With r²SCAN0, we obtain for Nd3Ga3Ge2O10S3 (P-62c, #190) (r2SCAN-optimized structure) (remark: 4f levels left out) a computed band gap of 5.7 eV.
With G0W0@r²SCAN with spin-orbit coupling, we obtain for α-MnS (Fm-3m) (on the r2SCAN structure) a computed band gap of 2.9 eV.
Calculations on K4Nb2S11 (Pca21, #29) (r2SCAN+rVV10 optimized structure) with HLE17 yield a computed band gap of 1.6 eV.
Calculations on K2Sn2S5 (C2/c) (on the r2SCAN+rVV10 structure) with LC-ωPBE yield a computed band gap of 7.2 eV. In experiments on it, the band gap is 2.36 eV (monoclinic).
With DFT-HSE06, we obtain for gamma-CsPbI3 a computed band gap of 2.3 eV.
With DFT-HSE06, we obtain for InPS4 (I-4, #82) a computed band gap of 3.6 eV. Measurements on it find a band gap of 3.44 eV.
With DFT-HSE06, we obtain for Th3N4 (R-3m, #166) a computed band gap of 2.4 eV. Measurements on Th3N4 (R-3m) find a band gap of 1.7 eV.
With r²SCAN+D3, we obtain for Rb2ZrF6 (P-3m1, #164) a computed band gap of 7.6 eV.